Simulation summary

[LDA (VWN)] HfCo2Ga [Fm-3m], -3% uniaxial deformation along [111]: electronic density of states near the Fermi level (within about 0.2 eV) = 0.667 states/eV per atom, mean carrier speed at the Fermi energy = 2.820 10⁵ m/s, electron spin polarization in an energy window around E_F = 22.21 %, maximum local spin moment = 0.428 μB
[HSE06] dititanium nitride (Ti2N) [P-3m1], fixed Hf2N cell: lowest optical phonon frequency at Γ (imaginary shown as negative) = 191.3 cm^-1
[r²SCAN+rVV10] WMo3Se4Te4 [P3m1], +3.38% [1-100]/[11-20] shear strain: theoretical smallest direct gap = 0.515 eV
[r²SCAN+D3(BJ)] Zr2PtS4Se2 [P3m1]: V/N = 22.3 Å^3/atom
[mBEEF] NaLuRuH6 [F-43m]: V/N = 9.0 Å^3/atom
[PBEsol] BaCuYSe3 [P21/m] (remark: without LO-TO splitting): maximum zone-center phonon frequency (no LO-TO splitting) = 208 cm^-1
[MS-B86bl] CV2 [P-3m1], +2.4% uniaxial deformation along [11-20]: theoretical band gap E_g = 0.00 eV [measured: unstrained VC0.5 (alloy, orthorhombic, Pbcn): band gap 0 eV (a metal, no gap)]
[PBEsol] BeCdGe2As4 [I-4], +2% uniaxial strain along [001], other dimensions held: strain-induced change in total energy = 2.824 meV/atom, σ_uniaxial (tensile > 0) = 2.024 GPa
[PBEsol] RbScMgBr6 [P312]: lowest optical phonon frequency at Γ (imaginary shown as negative) = 38.59 cm^-1, direction-averaged optical dielectric constant = 3.147, zero-frequency electronic refractive index (directional average) = 1.774, Δn (n_e − n_o) = -0.148
[PET-OMat-S (machine-learned potential)] V4Ni [C2/m], +3% equibiaxial strain in (001): V/N = 13.2 Å^3/atom
[rVV10] SnGeSc2S5 [R3m]: single-crystal elastic constant C33 = 25.29 GPa, single-crystal elastic constant C44 = 12.53 GPa, VRH Poisson's ratio = 0.261
[HSE06] In3GaN2As2 [Cm], +1% biaxial strain in the (010) plane: strain-induced change in total energy = 2.180 meV/atom, direction-averaged in-plane stress σ_ip (positive for tension) = 1.732 GPa
[PBEsol] Ba3SrTa2O9 [P-3m1], -1.2% equibiaxial strain in (10-10): V/N = 15.1 Å^3/atom [measured: unstrained Ba3SrTa2O9 (P63/mmc): volume 16.34 Å³/atom (diffraction)]
[PET-OMAD-S (machine-learned potential)] TiGe [P213] (remark: without LO-TO splitting): maximum zone-center phonon frequency (no LO-TO splitting) = 290 cm^-1
[Stillinger-Weber (force field)] CdHgSeTe [R3m], +2% biaxial strain in the (0001) plane: lowest optical phonon frequency at Γ (imaginary shown as negative) = 32.88 cm^-1
[PBEsol] Al4CS4 [Cmc21]: compression modulus = 68 GPa
[r2SCAN] Ge2SiC [P-4m2], +1.5% uniaxial deformation along [110]: unit-cell parameter a = 3.590 Å, cell length c = 5.129 Å, ρ = 4.656 g/cm3, average nearest-neighbour interatomic distance = 2.155 Å, smallest first-neighbour distance of carbon = 2.099 Å, maximum distance from C to its first-shell neighbors = 2.099 Å
[r2SCAN] CaCdSn2P4 [I-4]: lowest optical phonon frequency at Γ (imaginary shown as negative) = 63.30 cm^-1
[PBEsol] Al3BN2Sb2 [Cm]: lowest optical phonon frequency at Γ (imaginary shown as negative) = 68.75 cm^-1
[HSE06] Zn2SSe [I-42d], -0.5% biaxial strain in the (110) plane (remark: without LO-TO splitting): maximum zone-center phonon frequency (no LO-TO splitting) = 310 cm^-1
[PBEsol] Ag2Fe2TeS3 [C2] (remark: not the ground state; doubtful): formation energy per atom = -0.12 eV atom⁻¹
[r2SCAN] GaAl2BN4 [I-42m], pressurized to 9 GPa: relative volume change = -3.446 %
[r2SCAN] alpha-quartz silica, +2% equibiaxial strain in (0001): theoretical band gap E_g = 6.46 eV [measured: unstrained SiO2 (hexagonal, P3121): band gap 8.9 eV (direct)]
[mBEEF] Li2MgSnTe4 [P2/m]: theoretical band gap E_g = 0.00 eV